BiInCl6 (space group R-3); DFT (PBEsol) (remark: without LO-TO splitting); highest-frequency Γ mode without LO–TO splitting: 293 cm⁻¹
SnTi2Hf2S10 (space group C2/m, no. 12), at 2 GPa; HSE06+D3(BJ); calculated band-gap energy: 1.0 eV
SnSr2Ba2GeS8 (space group Pm, no. 6); ωB97X; calculated band-gap energy: 8.2 eV
C18H16Cl2N4Pd (space group P-1); HSE06+D3; V/N: 11 Å^3/atom; vs measured: volume 10.46 Å³/atom (100 K, diffraction)
Cs2HAuCl6 (space group I4/mmm); HSE06 hybrid DFT; calculated band-gap energy: 2.9 eV
CaSrN4 (space group C2, no. 5), at 8 GPa; r2SCAN meta-GGA; D(E) averaged from about 0.2 eV below to about 0.2 eV above E_F: 0.395 states/eV per atom
CsCl-type lanthanum antimonide; HSE06 hybrid DFT; V/N: 31 Å^3/atom; vs measured: LaSb (Fm-3m): volume 34.35 Å³/atom (diffraction)
Mo4VCo5 (space group P4/mmm); MACE-MPA-0 (machine-learned potential); modulus of rigidity (Hill average): 81.73 GPa; Hill Young's modulus E_H: 219.3 GPa; C11: 362.6 GPa; C12: 125.2 GPa; C13: 182.1 GPa; C33: 387.6 GPa
TaVSi3C5 (space group Cm); r2SCAN meta-GGA; magnetic moment: 0.1 μ_B/atom
Zr5Se8Te2 (space group P3m1); r2SCAN+rVV10; D(E) averaged from about 0.4 eV below to about 0.4 eV above E_F: 0.200 states/eV per atom
MgGeS2 (space group P4/mmm, no. 123); DFT (PBEsol); formation energy from the elements: -0.9 eV/atom
Cu7Au3 (space group C2/m, no. 12); r2SCAN meta-GGA; D(E) averaged from about 0.2 eV below to about 0.2 eV above E_F: 0.271 states/eV per atom